Calculated properties

rhombohedral V5Si (R-3m), with the lattice vectors of Ti5Si by HSE06 hybrid DFT -> calculated E_gap 0.00 eV
B19 TiAu, ε_biax = +1.5% in the (001) plane by HSE06 hybrid DFT -> calculated E_gap 0.00 eV
tetragonal ZrScRu2Co4C2 (I4/mmm) by HISS -> calculated E_gap 0.00 eV
cubic mercury telluride (F-43m) by BEEF-vdW -> calculated E_gap 0.00 eV [lab value: band gap = 0 eV (a semimetal, at an unstated temperature)]
monoclinic InGa3NAs3 (Pm), under biaxial strain of +3% in the (010) plane, other dimensions fixed by TM -> calculated E_gap 0.00 eV
monoclinic Mg2Cd4TeSSe4 (C2/m) by DFT-LDA -> calculated E_gap 0.00 eV
rhombohedral In3AlAs4 (R3m), +2.4% strain applied along the [11-20] axis by HSE12s -> calculated E_gap 0.76 eV
tetragonal BeZnS2 (P-4m2), +1.5% strain applied along the [001] axis by optB88-vdW -> calculated E_gap 3.16 eV
27R-SiC (R3m), -3% uniaxial strain along [1-100] by vdW-DF-C09 -> calculated E_gap 1.53 eV [lab value: unstrained SiC (6H, P63mc): band gap = 3.0 eV (300 K)]
trigonal PSeCl (P3m1) by PBEsol+D3 -> calculated E_gap 0.91 eV
cubic Ti6IrBi (Pm-3) by DFT (PBEsol) -> calculated E_gap 0.00 eV
Cu3Au-type Pt3Cd, ε_biax = +0.8% in the (001) plane by HSE06 hybrid DFT -> calculated E_gap 0.00 eV
cubic Sr7MgSi4 (P-43m) by DFT (PBEsol) -> calculated E_gap 0.24 eV
Sc2MoB6 (P6/mmm) by r²SCAN+rVV10 -> calculated E_gap 0.00 eV
Rb6OTe2 (Fm-3m) by r²SCAN+D3(BJ)-ATM -> calculated E_gap 1.89 eV
trigonal La6Cu2SiGeSe14 (P3), under uniaxial strain of -3.6% in the [1-100] direction, other dimensions fixed by HSE06 hybrid DFT -> calculated E_gap 2.29 eV
tetragonal Ag2CoSnS4 (I-42m), ε_biax = -1.6% in the (100) plane by HSE06 hybrid DFT -> calculated E_gap 1.56 eV
monoclinic AlGaV2O8 (Cm) by HSE06 hybrid DFT -> calculated E_gap 3.76 eV
InGa3N4 (P-4m2) by SCAN0 -> calculated E_gap 2.92 eV [lab value: In0.25Ga0.75N (alloy, wurtzite, P63mc): band gap = 2.71 eV (film, spectroscopic ellipsometry)]
CaMgAsI (R-3m), on the lattice of CaMgSbI by HSE06+D3 -> calculated E_gap 2.48 eV
orthorhombic W4MoC5 (Amm2) by HSEsol -> calculated E_gap 0.00 eV
Sc2InAlN4 (Pm), -1% uniaxial strain along [010] by DSH -> calculated E_gap 3.40 eV
Al5InAs6 (P-31m), -3% uniaxial strain along [1-100] by HSE03 -> calculated E_gap 0.00 eV
Na2SrSnS4 (I-42m) by HSEsol -> calculated E_gap 3.09 eV [lab value: Na2SrSnS4 (R3c): optical gap = 3.12 eV (at an unstated temperature, from the absorption edge)]
cubic Al3Au4Sn (Im-3m) by HSE06 hybrid DFT -> calculated E_gap 0.00 eV
tetragonal HfW5Ga2 (P-4m2) by HSE12s -> calculated E_gap 0.00 eV
rhombohedral LuAlCO (R-3m) by RS-DDH -> calculated E_gap 1.34 eV
Zn2Cd4SeTe5 (P3m1) by revPBE0 -> calculated E_gap 2.03 eV
YRu2P2 (I4/mmm), +3.38% shear strain between [100] and [001] by HSEsol -> calculated E_gap 0.00 eV
tetragonal LuScIn (P4/nmm) by HSE06 hybrid DFT -> calculated E_gap 0.00 eV
Cs4AuIBrCl (P2/m) by DD-r²SCANH -> calculated E_gap 5.30 eV
tetragonal Hf3NbRh2 (P4/mmm) by DFT-LDA -> calculated E_gap 0.00 eV